Cs2Rb2OAt2 (I4/mmm), (100) surface, 14.2 Å film / DFT (r2SCAN) / surface energy: 0.2 J/m²
Br$_6$CaPb$_2$, two-dimensional (2D) nanosheet / HISS / calculated widest gap near the Fermi level: 4.275 eV / calculated gap between filled and empty levels: 4.275 eV
orthorhombic CuHfLiS$_4$Zn (#16) / DFT (LDA) / bulk modulus: 71 GPa
monoclinic Cu$_2$Ni$_6$Pb$_{11}$Sn (#6) / HISS / calculated band gap: 0.0 eV
hexagonal H$_3$LaO$_3$, neutral Li$_{\mathrm{i}}$, simulation box of 28 atoms / r²SCAN+D4 / net spin moment of the cell: 1 μB / largest spin moment on one atom: 0.027 μB
tetragonal AuNb$_7$ (#123), Ta$_{\mathrm{Nb}}$ (site 3 of 3), substitution level 1/28 / DFT (r2SCAN) / lattice constant a: 6.525 Å / lattice constant c: 3.362 Å / mean distance from the doped site to its 14 nearest neighbours: 3.039 Å / change in volume per atom: -0.002 %
rhombohedral Al$_4$Cu (#166) / hybrid DFT (HSE06) / calculated band gap: 0.0 eV
monoclinic Ag$_2$AlMn$_2$S$_6$ (#12), (110) surface, 9.7 Å thick / hybrid DFT (HSE06) / largest spin moment on one atom: 3.662 μB
trigonal CrMoN$_4$Ti$_2$ (#156) / HISS / calculated band gap: 0.0 eV
cubic B$_{26}$InP$_{27}$ (#216) / AM05 / calculated widest gap near the Fermi level: 0.890 eV / calculated gap between filled and empty levels: 0.890 eV
rhombohedral BiSbSeTe$_2$ (#160), two-dimensional (2D) nanosheet, 1 monolayer / rev-vdW-DF2 / mean distance to the nearest neighbour: 2.993 Å / height between the outermost atoms: 7.395 Å / lattice constant a: 4.255 Å
rhombohedral Ir$_3$Y$_2$Zn (#166), neutral O$_{\mathrm{i}}$, simulation box of 24 atoms / DFT (PBEsol) / density of states within about 0.4 eV of the Fermi level: 0.665 states/eV per atom
orthorhombic NbRhSi (#62) / DFT (r2SCAN) / lattice constant a: 6.412 Å / lattice constant b: 3.747 Å / lattice constant c: 7.308 Å [experimental value: a = 6.376, b = 3.743, c = 7.283 Å (on the paper's own axes)]
trigonal MgPt$_2$Si$_2$Y (#164), (11$\bar{2}$0) surface, 10.5 Å thick / r²SCAN+SOC / density of states within about 0.2 eV of the Fermi level: 0.507 states/eV per atom
ZrNbFe2AsP (Pmn21) / SCAN / density of states within about 0.4 eV of the Fermi level: 0.625 states/eV per atom
MnPd4 (I4/m), (001) surface, 5.9 Å film / DFT (PBEsol) (remark: not the ground state) / mean distance to the nearest neighbour: 2.685 Å / distance between the film's outermost nuclei: 3.854 Å / shortest distance between two atoms: 2.647 Å
trigonal AlGaP$_2$ (#156), neutral V$_{\mathrm{P}}$ (next to 3 Al and 1 Ga), simulation box of 36 atoms / DFT (r2SCAN) / net spin moment of the cell: 0.997 μB / largest spin moment on one atom: 0.209 μB
Ba2V2Ni2AsP3 (C2) / DFT (r2SCAN) / density: 5.516 g/cm³ / mean distance to the nearest neighbour: 2.531 Å / lattice constant a: 5.562 Å / lattice constant b: 12.88 Å / lattice constant c: 5.563 Å / β of the conventional cell: 90.03 °
MgZnSe2 (Pna21), (010) surface, 8.2 Å film / DFT (r2SCAN) / electron affinity: 3.3 eV
tetragonal Pb$_4$SnTe$_5$ (#139), (110) surface, 9.6 Å thick / DFT (LDA) / electron affinity: 4.1 eV
triclinic HfSe$_6$TaTi (#1), neutral V$_{\mathrm{Ta}}$, 36-atom simulation cell, with respect to the elemental phases / HSE06+D3(BJ) (remark: doubtful: it includes the strain energy of another functional's geometry) / formation energy: 3.7 eV
SrY3In4 (P4/mmm), neutral In vacancy, 32-atom cell / DFT (r2SCAN) / density of states within about 0.4 eV of the Fermi level: 0.581 states/eV per atom
orthorhombic Br$_3$KSr (#63) / DFT (PBEsol) / lowest optical phonon at the zone centre (negative if imaginary): 27.14 cm⁻¹
tetragonal Mo$_2$NbPt (#131), neutral V$_{\mathrm{Mo}}$, simulation box of 32 atoms / hybrid DFT (HSE06) / density of states within about 0.4 eV of the Fermi level: 0.805 states/eV per atom